Computed values

Compound	Space group	Case	Method	Result	experimental value
ScOs2	Fd-3m	compare: structure	DFT-PBE	volume in PBE 16.82 Å³ per atom; formation energy in PBE -0.307 eV per atom	-
MgTiO₃ (magnesium titanium trioxide)	P-31c, trigonal	spin polarization neglected	r2SCAN+U	volume 10.4 Å³/atom	MgTiO3 (R-3): volume = 10.26 Å³/atom (diffraction)
KAg₂NbSe₄	Ama2, orthorhombic	-	DFT-HSE06	calculated band gap 2.14 eV	-
Pb₄Y₃F₁₇	R-3, rhombohedral	-	r2SCAN+rVV10	volume 13.7 Å³/atom	-
GdRu₂Ge₂	I4/mmm, tetragonal	-	DFT-r2SCAN	volume 17.8 Å³/atom	-
Ca2CrNbO6	P21/c	-	DFT-PBE	density 4.57 g/cm³; energy above competing phases -21 meV/atom; cohesive energy 6.11 eV/atom	-
Cs₄TlIBr₄	I4/m, tetragonal	-	DFT-PBE	density 3.95 g/cm³; energy above competing phases 15 meV/atom; cohesive energy 2.74 eV/atom	-
NiMnI₂	R3m, rhombohedral	-	r2SCAN+rVV10	largest atomic moment 4.08 μB; magnetisation 0.00 T; lead of parallel spins over the best other order -3 meV per magnetic atom	-